Calculated properties

formula & symmetry & system & method & result & observed \\
\hline
CaGeP2S6 & P21/c & - & r²SCAN+rVV10 & volume 21.6 A^3/atom & - \\
monoclinic potassium hexatitanate (K$_{2}$Ti$_{6}$O$_{13}$) & C2/m & - & hybrid DFT (HSE06) & E$_{form}$ -3.04 eV/atom & - \\
cubic intermetallic LiPtAl$_{2}$ & Fm$\bar{3}$m & compare: mixture & DFT-PBEsol & GGA-PBEsol atomic volume 13.76 A^3/atom; formation energy calculated with the PBEsol functional -0.829 eV/atom & volume 13.44 Å³/atom (diffraction) \\
PbCl2 & P-62m & - & r²SCAN+rVV10 & volume 25.0 A^3/atom & PbCl2 (Pnma): volume 25.91 Å³/atom (diffraction) \\
orthorhombic zirconium cobalt silicide (ZrCoSi) & Pnma & - & DFT (r2SCAN) & crystal density 6.68 g/cm3; E$_{hull}$ (compound itself excluded from the hull) -37 meV/atom; cohesive energy (E$_{coh}$) 5.84 eV/atom; DOS at E$_{F}$ 0.45 per eV per atom & - \\
tetragonal intermetallic Na$_{2}$CaHg & P4mm & - & r²SCAN+rVV10, from the optical spectrum & Drude plasma frequency 4.46 eV & - \\
Bi2CdS4 & C2/m & - & DFT (r2SCAN) & crystal density 6.21 g/cm3; E$_{hull}$ (compound itself excluded from the hull) 4 meV/atom; cohesive energy (E$_{coh}$) 3.03 eV/atom & - \\
hexagonal Ti$_{3}$C$_{2}$N & P6$_{3}$/mmc & - & DFT (r2SCAN) & net magnetic moment μ 0.00 μB/atom & - \\
orthorhombic sodium silver antimonide (NaAg$_{2}$Sb) & Cmcm & - & hybrid DFT (HSE06) & E$_{g}$^HSE06 0.00 eV & - \\
rhombohedral lutetium indium sulfide (LuInS$_{2}$) & R$\bar{3}$m & - & optB86b-vdW & theoretical electronic band gap 0.77 eV & - \\
hexagonal intermetallic CuIn & P6/mmm & - & anisotropic Eliashberg theory in r²SCAN & Tc within anisotropic Migdal-Eliashberg theory at the r2SCAN level 0.0 K & - \\
Ra2LaI4Br3 & P21 & - & r²SCAN+rVV10 & theoretical electronic band gap 2.71 eV & - \\